Computed values

## cubic IrSrNaH6 (F-43m, No. 216)
DFT-HSE06 results
computed least direct gap: 4.75 eV

## rhombohedral Cs3ScF6 (cesium hexafluoroscandate) (R-3c, No. 167)
DFT-HSE06 results
computed least direct gap: 8.22 eV

## trigonal ScCuS2 (P3m1, No. 156)
r2SCANh results
computed least direct gap: 2.46 eV
density: 3.94 g/cm³
energy above competing phases: -28 meV/atom
experiment: smallest direct gap 2.3 eV (optical absorption)

## monoclinic YNbO4 (yttrium niobate) (P2/c, No. 13)
DFT-HSE06 results
computed least direct gap: 5.33 eV
experiment: YNbO4 (C2/c): optical gap 4.4 eV (at an unstated temperature, from Tauc plots of transmittance, on a single crystal)